In experiments on Ga3P2Sb (alloy, F-43m), the band gap is 1.65 eV (film). At the DFT-PBEsol level, a (11-20)-oriented Ga3P2Sb surface in P3m1, trigonal (d_slab = 4.0 Å) shows a calculated electronic band gap of 1.5 eV.

At the DFT-r2SCAN level, a (10-10)-oriented intermetallic Be2GaTi3 surface in P-3m1, trigonal (d_slab = 14.6 Å) shows a calculated electronic band gap of 0.0 eV.